Simulation summary

## Sc2SiO5 (I4_1/amd, tetragonal)
DFT-PBEsol results
polarization-averaged long-wavelength refractive index: 1.947
signed birefringence (nε − nω): -0.071
experiment: Sc2SiO5 (monoclinic C2/c): refractive index 1.86 (single crystal, greatest principal value)

## CuPS3 (P4_2/mnm, tetragonal), [001] axis strained uniaxially by +1.2%
DFT-PBEsol results
remark: doubtful
ε(0): 9.7

## V2CSn MAX phase (P63/mmc)
DFT-PBEsol results
bulk resistivity at room temperature: 24.3 micro-ohm cm

## ScPdF6 (P-1, triclinic)
DFT-HSE06 results
lowest Γ-point phonon frequency excluding acoustic modes (imaginary reported as negative): 80.27 cm^-1

## YCo2Ge2 (I4/mmm, tetragonal)
DFT-r2SCAN results
density of states within about 0.2 eV of the Fermi energy: 0.515 states/eV per atom

## Ca2AgGa (Fm-3m, cubic)
DFT (LDA) results
remark: without LO-TO splitting
ω_max(Γ): 203 cm^-1

## Y2Ir2Cu (Immm, orthorhombic), fixed Y2Ir2Ag cell
DFT-PBEsol results
bulk resistivity at room temperature: 35.4 micro-ohm cm

## TaCo (Pm-3m), on the lattice of VCo
DFT-PBEsol results
remark: without LO-TO splitting
ω_max(Γ): 238 cm^-1

## ordered Cd0.2Zn0.8O (C2/m, monoclinic), fixed MgZn4O5 cell
DFT-PBEsol results
computed electronic band gap: 0.71 eV

## ordered TiPtNiIn0.5Al0.5 (P-4m2, tetragonal), [001] axis strained uniaxially by +1%
OFR2 results
mean atomic volume: 14.5 A^3/atom

## ordered Ta0.5Nb0.5As0.25P0.75 (Cm, monoclinic)
AM05 results
remark: doubtful: it includes the strain energy of another functional's geometry
formation enthalpy: -0.95 eV/atom

## KBiTeSe (R3m, rhombohedral)
DFT-PBEsol results
mean atomic volume: 32.8 A^3/atom

## TiHf4AlC2 (P-6m2, hexagonal)
PBEsol+DMFT results
max. long-lived d moment (PM state): 0.156 μ_B
maximum instantaneous local moment of a d shell: 1.675 μ_B
m*/m_band: 1.083

## MgCu2O3 (Pmmn, orthorhombic)
DFT-PBEsol results
mean atomic volume: 10.0 A^3/atom
experiment: volume 9.94 Å³/atom (diffraction)

## MgCd2ZnTe4 (Amm2)
DFT-PBEsol results
computed electronic band gap: 0.96 eV

## In5AlAs2Sb4 (P3m1), -1% biaxial strain in the (0001) plane
DFT-PBEsol results
computed electronic band gap: 0.00 eV

## BaSrCa2Sb2 (I4mm)
AM05 results
computed electronic band gap: 0.00 eV

## YPt2Si2 (I4/mmm)
DFT-HSE06 results
density of states within about 0.2 eV of the Fermi energy: 0.455 states/eV per atom

## Pt2Ag5 (C2/m)
DFT-PBEsol results
incompressibility: 156 GPa

## BaSrYAsO6 (F-43m, cubic)
DD-PBE0 results
computed electronic band gap: 6.38 eV

## ZrZn2Ge (I4/mmm, tetragonal)
DFT-r2SCAN results
density of states within about 0.2 eV of the Fermi energy: 0.432 states/eV per atom
average Fermi velocity: 5.431 10⁵ m/s
ħω_p (directional average): 5.072 eV
Drude plasma frequency for light polarized in the basal plane: 5.102 eV
c-axis Drude plasma frequency: 5.012 eV
product of resistivity and electron mean free path, averaged over directions: 13.62 10⁻¹⁶ Ω m²

## ordered Ga0.6Al0.4P0.2As0.8 (R3m, rhombohedral), [11-20] axis strained uniaxially by -0.8%
PET-OMat-S+D3(BJ) (machine-learned potential) results
mean atomic volume: 22.2 A^3/atom

## Sc2AsPS8 (P1, triclinic)
HSE06+D3(BJ) results
formation enthalpy: -1.11 eV/atom

## 9R-BaSiO3, +2.4% isotropic strain within the (11-20) plane
DFT-r2SCAN results
lowest Γ-point phonon frequency excluding acoustic modes (imaginary reported as negative): -216.2 cm^-1
mean high-frequency relative permittivity: 3.658
polarization-averaged long-wavelength refractive index: 1.913
experiment: unstrained BaSiO3 (P212121): refractive index 1.67

## AgAlSe2 (R-3m, rhombohedral)
DFT-PBEsol results
mean atomic volume: 22.7 A^3/atom
experiment: AgAlSe2 (I-42d): volume 23.83 Å³/atom (diffraction)

## Ti3Ru (P4/mmm, tetragonal)
DFT-PBEsol results
mean atomic volume: 15.3 A^3/atom

## SiO2 (P2_1/c, monoclinic), -1.5% isotropic strain within the (100) plane
DFT-PBEsol results
energy difference ΔE with respect to the unstrained lattice: 0.305 meV atom⁻¹

## TaPt2 (Cmcm), +3% shear strain between [001] and [100]
DFT-PBEsol results
remark: without LO-TO splitting
ω_max(Γ): 180 cm^-1

## Au2Cu2SnSb (I4mm, tetragonal)
DFT-HSE06 results
mean atomic volume: 18.5 A^3/atom

## Heusler FeCo2Ge, [111] axis strained uniaxially by -0.8%
DFT-PBEsol results
density of states within about 0.2 eV of the Fermi energy: 1.188 states/eV per atom
average Fermi velocity: 2.085 10⁵ m/s
spin polarisation near the Fermi level: -68.33 %
maximum atom-resolved spin moment: 2.785 μ_B
energy difference ΔE with respect to the unstrained lattice: 0.773 meV atom⁻¹
longitudinal stress in uniaxial tension (+) or compression (−): -2.599 GPa

## Fe2PbO4 (Fd-3m, cubic)
DFT-PBEsol results
remark: not the ground state
magnetic moment per atom: 1.25 Bohr magnetons per atom

## MoCu2Al (P4mm, tetragonal)
DFT-PBEsol results
product of resistivity and electron mean free path, averaged over directions: 11.56 10⁻¹⁶ Ω m²
in-plane ρλ product: 10.22 10⁻¹⁶ Ω m²
ρ0 × λ (∥ c): 15.68 10⁻¹⁶ Ω m²
VRH Poisson's ratio: 0.328
polycrystalline longitudinal sound velocity: 5.832 km s⁻¹
aggregate shear-wave velocity VS: 2.950 km s⁻¹